Simulation summary

ordered Sc₂Mo₀.₅W₀.₅N₄ (F222, orthorhombic) | r2SCAN+SOC | CBM effective mass: 0.41 m_e
YInO3 (Pnma), -0.8% biaxial strain in the (010) plane | r2SCAN | εs: 25.2; vs experiment: unstrained YInO3 (P63cm): static permittivity 10 (295 K, impedance spectroscopy)
Rh₂Cu₃ (I4/mmm, tetragonal), at 4 GPa | PBEsol | lowest q = 0 optical phonon frequency ν_opt (minus sign if imaginary): 101.1 1/cm
A15 Mo₃Si | r2SCAN+rVV10 | ΔHf: -0.34 eV per atom; vs experiment: formation enthalpy -116.5 kJ/mol (cubic)
Au₂In₂Sb (P3̄m1, trigonal), -3% uniaxial strain along [11-20] | LDA | electronic DOS in a window of about ±0.2 eV centered on the Fermi energy: 0.399 states/eV per atom
Mg2Pd2Al (Immm) | HSEsol (remark: without LO-TO splitting) | highest phonon wavenumber at q = 0 (without LO–TO splitting): 382 1/cm
rock salt MgSe (Fm3̄m, cubic), -1.2% uniaxial strain along [001] | r2SCAN | density: 4.233 g/cc | ⟨dNN⟩: 2.699 angstrom | minimum first-shell distance around Mg: 2.699 angstrom | longest center-to-vertex distance in the Mg coordination polyhedron: 2.740 angstrom | mean lateral strain ε_lat: 0.285 %; vs experiment: unstrained MgSe (rock salt, Fm-3m): density 4.21 g/cm³
Ti₂Si₃ (P6₃/mmc, hexagonal) | PBEsol (remark: without LO-TO splitting) | highest phonon wavenumber at q = 0 (without LO–TO splitting): 425 1/cm
In₂GaN₂As (P3m1, trigonal) | PBEsol (remark: without LO-TO splitting) | highest phonon wavenumber at q = 0 (without LO–TO splitting): 597 1/cm
In2Al5As4P3 (R3m) | LDA | computed energy band gap: 0.72 eV
ilmenite LiNbO₃ | HSE06 | lowest q = 0 optical phonon frequency ν_opt (minus sign if imaginary): 170.7 1/cm
LaAl₂C₂ (P3̄m1, trigonal) | PET-MAD-S 1.6 (machine-learned potential) | ΔHf: -0.38 eV per atom
Ti₃SnC (Pm3̄m, cubic) | PET-OMAD-S (machine-learned potential) (remark: without LO-TO splitting) | highest phonon wavenumber at q = 0 (without LO–TO splitting): 649 1/cm
LiSnAs (P6₃mc, hexagonal) | TASK | electronic DOS in a window of about ±0.2 eV centered on the Fermi energy: 0.194 states/eV per atom
LaAu₂Zn₂ (I4/mmm, tetragonal), +1.5% uniaxial strain along [001] | HSE06 | electronic DOS in a window of about ±0.2 eV centered on the Fermi energy: 0.487 states/eV per atom
ordered Mg₀.₂Cd₀.₈S (I4̄m2, tetragonal) | PET-OMAD-S (machine-learned potential) | volume: 24.3 Å^3/atom
Ta₃VW₂C₃ (P3m1, trigonal) | HISS | electronic DOS in a window of about ±0.2 eV centered on the Fermi energy: 0.278 states/eV per atom
CaV2O6 (C2/m) | PET-OMAD-S (machine-learned potential) | volume: 14.8 Å^3/atom
Hf4AuGeC2 (P-6m2) | PET-OMAD-S (machine-learned potential) | ΔHf: -0.84 eV per atom
VCr₂ (I4/mmm, tetragonal) | SCAN+rVV10 | volume: 11.7 Å^3/atom
MgPd₅ (Cmmm, orthorhombic), at 3 GPa | TASK | computed energy band gap: 0.00 eV
β-SrCN₂ (R3̄m, rhombohedral), at 2 GPa | TPSS | directionally averaged hole effective mass (harmonic mean): 0.878 m_e
SrAg2Al (R-3m) | HSE12s | computed energy band gap: 0.00 eV
tetragonal PbTiO₃, -3.6% uniaxial strain along [100] | LAK | volume: 14.1 Å^3/atom; vs experiment: unstrained PbTiO3 (P4mm): volume 12.62 Å³/atom (298 K, diffraction)
CaPtGe (Imm2, orthorhombic) | PBEsol | θD from the mean sound velocity: 273.7 K
ordered Si₀.₅Ge₀.₁₂₅Sn₀.₃₇₅ (P2, monoclinic), +1.2% uniaxial strain along [001] | GFN1-xTB (tight binding) | lowest q = 0 optical phonon frequency ν_opt (minus sign if imaginary): 30.68 1/cm
Zn2Mg2SeTe3 (R3m), +1% uniaxial strain along [11-20] | HSE06 (remark: without LO-TO splitting) | highest phonon wavenumber at q = 0 (without LO–TO splitting): 289 1/cm
ordered CsK₀.₂₅Rb₀.₇₅Te (P4̄3m, cubic) | PBEsol | isotropic aggregate VS: 1.151 km s⁻¹ | θD from the mean sound velocity: 102.4 K
ordered GaP₀.₅As₀.₅ (P2₁/m, monoclinic) | sX-LDA | computed energy band gap: 0.74 eV; vs experiment: GaP0.5As0.5 (alloy, F-43m): band gap 2.0 eV (300 K)
ordered Hg₀.₇₅Zn₀.₂₅Te (Amm2, orthorhombic) | PET-OMat-S (machine-learned potential) | ΔHf: -0.22 eV per atom
ordered ZnS₀.₅Se₀.₅ (I4̄2d, tetragonal), +1% biaxial strain in the (110) plane, other dimensions held | DD-RSH-CAM | computed lowest direct bandgap: 3.231 eV
LuCo₂BGe (I4mm, tetragonal), on the lattice of LaCo2BGe | MS2 | electronic DOS in a window of about ±0.2 eV centered on the Fermi energy: 0.527 states/eV per atom